Computed values

Formula	Symmetry	Case	Functional	Remark	Result	experiment
SrCO3	Imm2	-	SevenNet-0 (machine-learned potential)	-	lowest zone-center optical phonon frequency (negative if imaginary) 99.69 cm-1	-
Ti2Ta4N3	Cm	-	PBEsol	without LO-TO splitting	top zone-centre optical mode 649 cm-1	-
ErMnCo4	F-43m	-	HSE06	-	magnetization M 2.2 μ_B/atom	-
CaMn2P2	P-3m1	+0.75% [0001] uniaxial strain	HSE06	-	largest local spin magnetic moment μ_spin 4.517 μ_B	unstrained CaMn2P2 (P-3m1): ordered moment 4.2 μB (single crystal, for Mn, 6 K, single-crystal neutron diffraction)